Li2CdGeO4 (I-42m) by r2SCAN → ΔE_f -1.9 eV atom⁻¹
V3AuC2 (P63/mmc) by r2SCAN → incompressibility 222 GPa
SrNb2O4 (Pmmn, No. 59), start: r²SCAN by G0W0 from r2SCAN → smallest direct quasiparticle gap from G0W0 on top of r2SCAN 2.20 eV, difference between the direct and fundamental band gaps (G0W0 from r2SCAN) 0.35 eV
Th7Zr3O20 (P-1), (001) surface by the study of adsorption in HSE06+D4 (starting from r2SCAN's structures) → ΔE_F* (HSE06+D4) 1.50 eV
Ba2HgSe2 (Cmcm, No. 63) by r2SCAN → magnetization M 0.0 μB/atom
CaCu2O4 (Pbcm, No. 57), (100) facet, slab: large by the study of adsorption in HSE06+D4 (starting from r2SCAN's structures) → OH adsorption energy (HSE06+D4) 2.03 eV
Lu2Mg3O6 (Cmc21, No. 36) by r2SCAN → cell volume per atom 11 Å³ per atom
ThNi3 (P63/mmc, No. 194) by r2SCAN+rVV10 → ΔE_f -0.3 eV atom⁻¹
LaY2S4 (Cmcm, No. 63) by r2SCAN → ΔE_f -2.4 eV atom⁻¹
K2Mg3Mo6O16 (P-3m1, No. 164) by a learned potential, on slabs that it relaxed and DFT didn't → Wulff-averaged surface energy from slabs optimized by a machine learning interatomic potential without DFT relaxation 0.84 J m⁻², relative area of the predominant {hkl} family on the equilibrium crystal shape (ECS), from MLIP-optimized slabs without DFT reoptimization 53 %, flatness of the Wulff polyhedron based on surface slabs relaxed only with a machine-learned force field 2.56, Wulff shape elongation (MLIP-relaxed slabs, no DFT relaxation) 1, equilibrium morphology sphericity (slabs optimised by ML potential, not by DFT) 0.79
BeScAlO4 (Pnma, No. 62) by r2SCAN → ΔE_f -3.3 eV atom⁻¹
B2SO6 (Ibam) by r2SCAN+rVV10 → magnetization M 0.0 μB/atom
In16Sn16O55Se (Cmm2, No. 35) by r2SCAN → ΔE_f -1.7 eV atom⁻¹
LiBa2IrO6 (Fm-3m, No. 225) by r2SCAN → shear modulus G 43 GPa, E 113 GPa
Al(SO4)F (P-1) by r2SCAN → cell volume per atom 11 Å³ per atom
Mg7O6(OH)F (P-3m1, No. 164) by r2SCAN+rVV10 → electron effective mass for density of states calculations 0.64 m₀, density of states effective mass of holes m_dh 4.38 m₀, minimum interband spacing to the next-higher band over near-edge electron states 0.41 eV, electron effective mass in the lightest direction 0.48 m₀, absolute CBM offset between spin channels 0.00 eV, energy of the next band above the CBM at the same k-point, relative to the CBM 0.47 eV
Na3LiMo6Se8 (P-1, No. 2) by HSE06 → theoretical lowest direct bandgap 1.92 eV, theoretical band gap in the presence of spin-orbit coupling 1.81 eV
Mn2Fe2NiBi4 (C2/m) by r2SCAN → cell volume per atom 21 Å³ per atom
Y5ZrGe3Se3 (Cm) by r2SCAN → magnetization M 0.0 μB/atom
BeSe (P2/m, No. 10) by r2SCANh → theoretical E_g 1.9 eV; vs experiment: BeSe (adamantine, F-43m): band gap 4.3 eV (300 K)
Bi2O3 (P4/nmm, No. 129) by HSE06+D3 → cell volume per atom 16 Å³ per atom; vs experiment: Bi2O3 (P-421c): volume 16.88 Å³/atom (diffraction)
MoAlSi (C2), (010) surface by r2SCAN → specific surface energy 2.2 J m⁻²
Hf4B2Te (P63/mmc, No. 194) by r2SCAN → mass per unit volume 11.14 g/cm3, atomization energy per atom 6.33 eV atom⁻¹, N(E_F) 0.404 per eV per atom
ZnAl3GeN5 (P21, No. 4), (100) facet by r2SCAN → specific surface energy 2.2 J m⁻²
HfTaMo2C4 (Pnnm, No. 58) by r2SCAN → incompressibility 321 GPa
YTeF (P-6m2, No. 187) by r2SCAN+rVV10 → magnetization M 0.0 μB/atom
NaScTi6N8 (Fm-3m) by r2SCAN → magnetization M 0.0 μB/atom
TlScZr2Se6 (P-31m, No. 162) by r2SCAN → mass per unit volume 4.86 g/cm3, formation energy ΔE_cp relative to the most competing phases 6 meV per atom, atomization energy per atom 4.79 eV atom⁻¹
ReAl2 (I4/mmm) by r2SCAN → incompressibility 187 GPa
Al5GeP4 (I-4m2, No. 119) by PBEsol → cell volume per atom 21 Å³ per atom
AgHg2InS4 (I-42m, No. 121), (001) facet by r2SCAN → specific surface energy 0.2 J m⁻²
La3Cu3Sb4 (I-43d, No. 220) by r2SCAN → shear modulus G 49 GPa, E 120 GPa